Simulation summary

potassium perrhenate [I41/a, tetragonal] / r²SCAN / volume 17 Å³/atom; vs expt.: volume 16.92 Å³/atom (diffraction)
AgHgAuS2 [C2/c, monoclinic] / r²SCAN / volume 24 Å³/atom
Nb2V3Ga [R-3m] / r²SCAN / volume 15 Å³/atom
SrZnAsP [Imm2] / r2SCAN+rVV10 / volume 22 Å³/atom
CaOs2P2 [I4/mmm] / r²SCAN / volume 16 Å³/atom
Al5Si5C5N4 [P3m1, trigonal] / r²SCAN / volume 11 Å³/atom
CsVWO6 [Ima2] / r²SCAN / volume 15 Å³/atom
Ti2Al7C [R-3m, rhombohedral] / GGA-PBEsol / volume 15 Å³/atom
Tl6ZnS4 [P63mc, hexagonal] / r2SCAN+rVV10 / volume 28 Å³/atom
MgWC2 [R-3m, rhombohedral] / r²SCAN / volume 11 Å³/atom
TcSO6F [P21/c, monoclinic] / r2SCAN+rVV10 / volume 13 Å³/atom
NaAgAu2 [P4/mmm, tetragonal] / r²SCAN / volume 18 Å³/atom
RbBiCl2F2 [P21/m, monoclinic] / r2SCAN+rVV10 / volume 26 Å³/atom
Nb5B8Cl2 [R-3m] / r²SCAN / volume 11 Å³/atom
SrNi4Sn2 [I4/mcm, tetragonal] / r²SCAN / volume 17 Å³/atom
Ca7NiGe [P-6m2, hexagonal] / r²SCAN / volume 37 Å³/atom
ErMg2 Laves phase / r²SCAN / volume 25 Å³/atom; vs expt.: volume 25.20 Å³/atom (diffraction)
CaLaH5 [R3m, rhombohedral] / r²SCAN / volume 12 Å³/atom
La2MgH4O2 [I4/mmm] / r²SCAN / volume 14 Å³/atom
InPb2Te [R-3m] / GGA-PBE / volume 33 Å³/atom
SbTeCl9 [P63] / r2SCAN+D4 / volume 29 Å³/atom
CsZr3RuSb3 [P63/m] / r2SCAN+rVV10 / volume 32 Å³/atom
ZrNb3Al2C2 [P3m1, trigonal] / GGA-PBEsol / volume 15 Å³/atom
LaPtAuCd2 [I4mm] / r²SCAN / volume 23 Å³/atom
SrTa2Cl12 [I41/a, tetragonal], NM calculation / r2SCAN+rVV10 / volume 31 Å³/atom
AlGeSe [P-3m1, trigonal] / HSE06+D3 / volume 23 Å³/atom
Mg2ZnBN3 [R3m, rhombohedral] / r2SCAN+rVV10 / volume 12 Å³/atom
Li2GeBr4 [Fmm2, orthorhombic] / r²SCAN / volume 25 Å³/atom
SrTeO3 [R3m] / HSE / volume 19 Å³/atom; vs expt.: SrTeO3 (C2): volume 17.89 Å³/atom (295 K, diffraction)
Li4Al3Si3O12Cl [P-43n, cubic] / r2SCAN+rVV10 / volume 13 Å³/atom
LaNb6S8 [P-3] / r2SCAN+rVV10 / volume 18 Å³/atom
Cs4NaBi2 [R-3m] / r2SCAN+rVV10 / volume 50 Å³/atom